With PBEsol+DMFT, we obtain for FeTe3 (P21/m) a calculated band gap Eg of 0.00 eV. With r2SCANh, we obtain for Rh3IrTi4As4 (P-43m) a calculated band gap Eg of 1.72 eV. Calculations on BTe (Fmm2) with hybrid DFT (HSE06) yield a calculated band gap Eg of 1.97 eV. Calculations on Bi2ZnBa (I4/mmm) with DFT (PBEsol) yield a calculated band gap Eg of 0.00 eV. In the lab, Bi2ZnBa (I4/mmm) shows a band gap of 0 eV (a metal, no gap). With B3LYP, we obtain for CS2 (P42/mnm) (at 2 GPa) a calculated band gap Eg of 3.43 eV. With HSE12, we obtain for PbMg3SrN4 (Cm) a calculated band gap Eg of 1.67 eV. With hybrid DFT (HSE06), we obtain for Cu2PtMn (P4/mmm) (under 5 GPa) a calculated band gap Eg of 0.00 eV. Calculations on Al3InP3Sb (Pmm2) (+2% axial strain in the [001] direction) with HSE06@PBE yield a calculated band gap Eg of 1.42 eV.